Computed values

formula, space group, case, functional, remark, result, experiment
trigonal Al₂BN₃, "P3m1, #156", -, DFT-PBEsol, -, hole mass (harmonic mean over directions) 0.830 m_e, -
In2Ga2Se3Te, P3m1, +1.2% shear strain between [11-20] and [0001], PBE+D3(BJ), -, mean distance to the nearest neighbour 2.605 Å; shortest distance from Te to its first shell of neighbours 2.791 Å; longest distance from Te to its first shell of neighbours 2.792 Å, -
tetragonal Ba₂CaO₆W, "I4/m, #87", +1.2% (110) biaxial strain, DFT-PBEsol, -, calculated band gap 2.85 eV, "unstrained Ba2CaO6W (I4/m): optical gap = 3.6 eV (at room temperature, from the onset of optical absorption)"
orthorhombic CaZn₂, "Imma, #74", pressure: 2 GPa, DFT (LDA), -, density of states within about 0.2 eV of the Fermi level 0.484 states/eV per atom, -
SnSi3C4, Amm2, -, DFT-PBEsol, doubtful, static dielectric constant 11.4, -
orthorhombic C₂CoLu₂Rh, "Pmmm, #47", +1.5% (100) biaxial strain, DFT-PBE, -, density of states within about 0.2 eV of the Fermi level 0.578 states/eV per atom, -
rhombohedral LiO₆SbSr₃, "R-3c, #167", -, DFT-PBE, -, bulk modulus 87 GPa, -
cubic NaSn₂, "Fd-3m, #227", -, DFT-PBE, -, formation energy 0.03 eV per atom, NaSn2 (phase not stated): formation enthalpy = -20 kcal/mol (298 K)
trigonal GeSi₂, "P3m1, #156", uniaxial strain ∥ [0001]: -1%, DFT-PBEsol, without LO-TO splitting, highest zone-center phonon frequency 486 cm⁻¹, -
cubic CMn₃Sn, "Pm-3m, #221", -, DFT (LDA), -, density of states within about 0.2 eV of the Fermi level 0.830 states/eV per atom; spin polarisation near the Fermi level -36.92 %; largest spin moment on one atom 0.969 μB, "ordered moment = 2.5 μB (cubic antiperovskite, for Mn, 6 K, neutron powder diffraction)"
tetragonal CrSi₂Sr, "I4/mmm, #139", pressure: 4 GPa, DFT (LDA), -, density of states within about 0.2 eV of the Fermi level 0.488 states/eV per atom, -
trigonal ordered Hg₀.₅Zn₀.₅Te, "P3m1, #156", "+1.5% (0001) biaxial strain, out-of-plane dimension fixed", DFT-PBE, -, mean distance to the nearest neighbour 2.759 Å; shortest distance from Te to its first shell of neighbours 2.699 Å; longest distance from Te to its first shell of neighbours 2.877 Å, -